First-principles data

When BaLa2F8 in P-1 (no spin) is calculated with PBE0, the theoretical bandgap energy is 10.2 eV.
We ran evGW0 on monoclinic In₂GeS₄ in #12 and found that its theoretical bandgap energy is 1.3 eV.
We ran HSE06 hybrid DFT on hexagonal CrGe₂ in #180 and found that its theoretical bandgap energy is 0.0 eV.
When triclinic Sr₇CrZr₈(BO₃)₁₆ in #2 is calculated with r²SCAN0, the theoretical bandgap energy is 5.3 eV.
When monoclinic SbB₃O₆ in #5 is calculated with HSE06 hybrid DFT, the theoretical bandgap energy is 5.3 eV.
When cubic K₃BiTe₃ in #198 is calculated with r²SCAN+rVV10, the theoretical bandgap energy is 1.7 eV.
When CuAu-ordered In₀.₅Ga₀.₅P in #115 is calculated with HSE06 hybrid DFT, the theoretical bandgap energy is 1.8 eV. Experiment gives In0.5Ga0.5P (phase not stated) a band gap of 1.83 eV (p-type).
When hexagonal BaSn₃O₄ in #190 is calculated with r²SCANh, the theoretical bandgap energy is 2.7 eV.
We ran r2SCAN meta-GGA on cubic Ca₄RhZn in #216 and found that its theoretical bandgap energy is 0.0 eV.
We ran r²SCAN+rVV10 on triclinic Na₆ZnZr₃Si₂O₈(PO₄)₄ in #1 and found that its theoretical bandgap energy is 4.8 eV.
We ran HSE06 hybrid DFT on trigonal Ca₇Ta₃₂VO₈₈ in #149 and found that its theoretical bandgap energy is 2.7 eV.
We ran HSE06 hybrid DFT on Sr2CaO3 in Fddd and found that its theoretical bandgap energy is 4.9 eV.
When monoclinic LiH₂SeI in #4 is calculated with HSE06 hybrid DFT, the theoretical bandgap energy is 4.8 eV.
When triclinic TaV₂O₆ in #1 is calculated with HSE06 hybrid DFT, the theoretical bandgap energy is 2.1 eV.
We ran r²SCAN+U on monoclinic MgNiGa₂Cr₂O₈ in #5 and found that its theoretical bandgap energy is 3.4 eV.
We ran r2SCAN meta-GGA on rhombohedral Al₂CS in #166 and found that its theoretical bandgap energy is 2.9 eV.
When La2BiCuS5 in Pnma is calculated with HSE06 hybrid DFT, the theoretical bandgap energy is 1.7 eV.
When hexagonal LiGdZn₂Ge₂ in #194 is calculated with r2SCAN meta-GGA, the theoretical bandgap energy is 0.0 eV.
We ran DD-RSH-CAM with spin-orbit coupling on mullite-type Bi₂Ga₄O₉ and found that its theoretical bandgap energy is 5.1 eV. In experiments on it, the band gap is 2.75 eV (powder).
When monoclinic BaSeF in #12 is calculated with HSE06 hybrid DFT, the theoretical bandgap energy is 2.9 eV.
We ran r2SCAN meta-GGA on La2Pt3Ge in R-3m and found that its theoretical bandgap energy is 0.0 eV.
When orthorhombic BiScO₄ in #65 is calculated with r²SCAN+rVV10, the theoretical bandgap energy is 0.7 eV.
When SrMg(CO3)2 in R-3 is calculated with HSE06 hybrid DFT, the theoretical bandgap energy is 7.1 eV.
We ran r2SCAN meta-GGA on trigonal Cr₅Si in #164 and found that its theoretical bandgap energy is 0.0 eV.